DFT results

Li2HgSiSe4 in Fmm2
functional: PBEsol
cell volume per atom: 23.5 Å³/atom

Dy2Si2O7 in C2/m
functional: SevenNet-l3i5+D3(BJ) (machine-learned potential)
E_form: -3.31 eV per atom

BaAg2As2 in I4/mmm, No. 139
functional: PBEsol
cell volume per atom: 22.6 Å³/atom
experimental value: volume 23.02 Å³/atom (295 K, diffraction)

Au3Ag4 in Immm, No. 71
functional: EAM (force field)
B0: 129 GPa